At the r²SCAN level, O5 S2 Y2 Zr2 (I4/mmm) shows a hydrostatic pressure coefficient of the energy gap of 2.2 meV/GPa, a calculated dE_g/d ln V of -0.31 eV, a calculated V(∂Eg^dir/∂V) of -0.31 eV and a bulk modulus B of 138 GPa.
At the r2SCAN+U level, triclinic lithium vanadyl phosphate shows a hydrostatic pressure coefficient of the energy gap of -17.6 meV/GPa, a calculated dE_g/d ln V of 1.54 eV, a calculated V(∂Eg^dir/∂V) of 1.53 eV, a logarithmic volume derivative of the magnetic moment of 0.28 and a bulk modulus B of 87.2 GPa.
At the r2SCAN+rVV10 level, Cs1 Se3 Te1 (P21/c) shows a hydrostatic pressure coefficient of the energy gap of -73.3 meV/GPa, a calculated dE_g/d ln V of 1.33 eV, a calculated V(∂Eg^dir/∂V) of 1.14 eV and a bulk modulus B of 18.1 GPa.
At the r2SCAN+rVV10 level, F6 H8 N2 Sn1 (P-3m1) shows a hydrostatic pressure coefficient of the energy gap of 66.4 meV/GPa, a calculated dE_g/d ln V of -2.27 eV, a calculated V(∂Eg^dir/∂V) of -2.27 eV and a bulk modulus B of 34.2 GPa.
At the r2SCAN+rVV10 level, C12H6F2N2O4Zn (Fdd2) shows a hydrostatic pressure coefficient of the energy gap of -97.4 meV/GPa, a calculated dE_g/d ln V of 1.62 eV, a calculated V(∂Eg^dir/∂V) of 1.66 eV and a bulk modulus B of 16.6 GPa.
According to r2SCAN+rVV10, AgIn5Te8 (C2) has a hydrostatic pressure coefficient of the energy gap of 11.3 meV/GPa, a calculated dE_g/d ln V of -0.32 eV, a calculated V(∂Eg^dir/∂V) of -0.32 eV and a bulk modulus B of 28.6 GPa.
According to r²SCAN, O10 Si3 Sr1 Y2 (P21/m) has a hydrostatic pressure coefficient of the energy gap of 50.7 meV/GPa, a calculated dE_g/d ln V of -4.62 eV, a calculated V(∂Eg^dir/∂V) of -4.46 eV and a bulk modulus B of 91.2 GPa.
According to r2SCAN+rVV10, C4H5N3S (P-1) has a hydrostatic pressure coefficient of the energy gap of -189 meV/GPa, a calculated dE_g/d ln V of 2.29 eV, a calculated V(∂Eg^dir/∂V) of 0.61 eV and a bulk modulus B of 12.2 GPa.
According to r2SCAN+rVV10, Ca1 S6 Sr5 (C2/m) has a hydrostatic pressure coefficient of the energy gap of -37.6 meV/GPa, a calculated dE_g/d ln V of 2.09 eV, a calculated V(∂Eg^dir/∂V) of 1.55 eV and a bulk modulus B of 55.5 GPa.
At the r2SCAN+rVV10 level, As3 In5 S3 (Pmm2) shows a hydrostatic pressure coefficient of the energy gap of 25.5 meV/GPa, a calculated dE_g/d ln V of -0.93 eV, a calculated V(∂Eg^dir/∂V) of -0.97 eV and a bulk modulus B of 36.3 GPa.
According to r2SCAN+U, KFe2Mo2O10H3 (C2/m) has a hydrostatic pressure coefficient of the energy gap of -36.4 meV/GPa, a calculated dE_g/d ln V of 1.83 eV, a calculated V(∂Eg^dir/∂V) of 1.68 eV, a logarithmic volume derivative of the magnetic moment of 0.04 and a bulk modulus B of 50.3 GPa.
According to r2SCAN+U, pyrophanite (manganese titanate) (R-3) has a hydrostatic pressure coefficient of the energy gap of -21.9 meV/GPa, a calculated dE_g/d ln V of 3.80 eV, a calculated V(∂Eg^dir/∂V) of 3.71 eV, a logarithmic volume derivative of the magnetic moment of 0.13 and a bulk modulus B of 174 GPa. Measurements on it find a bulk modulus of 170 GPa.
At the r²SCAN level, post-perovskite NaZnF3 (Cmcm) shows a hydrostatic pressure coefficient of the energy gap of 36.0 meV/GPa, a calculated dE_g/d ln V of -2.62 eV, a calculated V(∂Eg^dir/∂V) of -2.73 eV and a bulk modulus B of 72.7 GPa. In experiments on it, the bulk modulus is 69.88 GPa (synchrotron X-ray diffraction in a diamond anvil cell).
At the r²SCAN level, barium vanadium sulfide (BaVS3) (Cc) shows a hydrostatic pressure coefficient of the energy gap of -77.6 meV/GPa, a calculated dE_g/d ln V of 2.67 eV, a calculated V(∂Eg^dir/∂V) of 2.67 eV, a logarithmic volume derivative of the magnetic moment of 0.35 and a bulk modulus B of 34.4 GPa.
According to r²SCAN, orthorhombic antiperovskite Ca3SiO (Pnma) has a hydrostatic pressure coefficient of the energy gap of -41.8 meV/GPa, a calculated dE_g/d ln V of 2.67 eV, a calculated V(∂Eg^dir/∂V) of 2.67 eV and a bulk modulus B of 64.0 GPa.
According to r2SCAN+rVV10, cubic cesium lead chloride has a hydrostatic pressure coefficient of the energy gap of -176 meV/GPa, a calculated dE_g/d ln V of 4.70 eV, a calculated V(∂Eg^dir/∂V) of 4.70 eV and a bulk modulus B of 26.8 GPa. When CsPbCl3 (Pm-3m) is measured, the bulk modulus is 20.5 GPa (cubic perovskite, single crystal, 323 K, adiabatic, Hill average from single-crystal elastic constants, ultrasonic pulse).
According to r2SCAN+rVV10, C6H6CdINO3 (P-1) has a hydrostatic pressure coefficient of the energy gap of -70.1 meV/GPa, a calculated dE_g/d ln V of 1.02 eV, a calculated V(∂Eg^dir/∂V) of 0.86 eV and a bulk modulus B of 14.5 GPa.
According to r²SCAN, Ba1 Ga1 Gd1 O7 Zn3 (P63mc) has a hydrostatic pressure coefficient of the energy gap of 17.9 meV/GPa, a calculated dE_g/d ln V of -2.26 eV, a calculated V(∂Eg^dir/∂V) of -2.26 eV, a logarithmic volume derivative of the magnetic moment of 0.02 and a bulk modulus B of 126 GPa.
According to r2SCAN+U, Sr16V12O39 (P1) has a hydrostatic pressure coefficient of the energy gap of -6.6 meV/GPa, a calculated dE_g/d ln V of 0.97 eV, a logarithmic volume derivative of the magnetic moment of 0.41 and a bulk modulus B of 147 GPa.
According to r²SCAN, LaF3 (P63/mmc) has a hydrostatic pressure coefficient of the energy gap of 42.5 meV/GPa, a calculated dE_g/d ln V of -5.18 eV, a calculated V(∂Eg^dir/∂V) of -5.17 eV and a bulk modulus B of 122 GPa. Experimentally, LaF3 (P-3c1) has a bulk modulus of 100 GPa.
According to r²SCAN, Be2 F7 Li2 Rb1 (P21/c) has a hydrostatic pressure coefficient of the energy gap of 159 meV/GPa, a calculated dE_g/d ln V of -4.55 eV, a calculated V(∂Eg^dir/∂V) of -5.27 eV and a bulk modulus B of 28.6 GPa.
According to r²SCAN, RbVO2(SeO4)·3H2O (P21) has a hydrostatic pressure coefficient of the energy gap of -1.8 meV/GPa, a calculated dE_g/d ln V of 0.05 eV, a calculated V(∂Eg^dir/∂V) of -0.09 eV and a bulk modulus B of 28.2 GPa.
According to r2SCAN+rVV10, HgIn4P4S (R3m) has a hydrostatic pressure coefficient of the energy gap of 54.7 meV/GPa, a calculated dE_g/d ln V of -3.76 eV, a calculated V(∂Eg^dir/∂V) of -3.76 eV and a bulk modulus B of 68.7 GPa.
According to r²SCAN, gadolinium aluminum borate (GdAl3(BO3)4) (C2) has a hydrostatic pressure coefficient of the energy gap of 32.8 meV/GPa, a calculated dE_g/d ln V of -6.34 eV, a calculated V(∂Eg^dir/∂V) of -6.20 eV, a logarithmic volume derivative of the magnetic moment of 0.01 and a bulk modulus B of 193 GPa.
At the r2SCAN+rVV10 level, RbAuSe (Cmcm) shows a hydrostatic pressure coefficient of the energy gap of 1.9 meV/GPa, a calculated dE_g/d ln V of -0.04 eV, a calculated V(∂Eg^dir/∂V) of -0.99 eV and a bulk modulus B of 18.0 GPa.
According to r²SCAN, Ba3 O6 Se1 (R-3) has a hydrostatic pressure coefficient of the energy gap of 56.3 meV/GPa, a calculated dE_g/d ln V of -5.99 eV, a calculated V(∂Eg^dir/∂V) of -5.99 eV and a bulk modulus B of 106 GPa.
At the r²SCAN level, magnesium pyroborate (Mg2B2O5) (P21/c) shows a hydrostatic pressure coefficient of the energy gap of 57.7 meV/GPa, a calculated dE_g/d ln V of -7.25 eV, a calculated V(∂Eg^dir/∂V) of -7.36 eV and a bulk modulus B of 126 GPa.
At the r2SCAN+rVV10 level, SnF4 (Cmmm) shows a hydrostatic pressure coefficient of the energy gap of -48.8 meV/GPa, a calculated dE_g/d ln V of 1.34 eV, a calculated V(∂Eg^dir/∂V) of 2.15 eV and a bulk modulus B of 27.6 GPa.
At the r²SCAN level, RbLaNb2O7 (Imma) shows a hydrostatic pressure coefficient of the energy gap of 14.1 meV/GPa, a calculated dE_g/d ln V of -1.11 eV, a calculated V(∂Eg^dir/∂V) of -1.74 eV and a bulk modulus B of 78.4 GPa.
At the r2SCAN+rVV10 level, Cd1 Hg1 S2 (I-42d) shows a hydrostatic pressure coefficient of the energy gap of 28.5 meV/GPa, a calculated dE_g/d ln V of -1.78 eV, a calculated V(∂Eg^dir/∂V) of -1.78 eV and a bulk modulus B of 62.6 GPa.
According to r2SCAN+U, Fe1 Mg7 O16 Si4 (P-1) has a hydrostatic pressure coefficient of the energy gap of -2.7 meV/GPa, a calculated dE_g/d ln V of 0.35 eV, a calculated V(∂Eg^dir/∂V) of 0.31 eV, a logarithmic volume derivative of the magnetic moment of 0.00 and a bulk modulus B of 130 GPa.
At the r²SCAN level, Ce1 Li2 O4 Rb2 (C2/m) shows a hydrostatic pressure coefficient of the energy gap of 23.9 meV/GPa, a calculated dE_g/d ln V of -1.39 eV, a calculated V(∂Eg^dir/∂V) of -1.47 eV and a bulk modulus B of 58.4 GPa.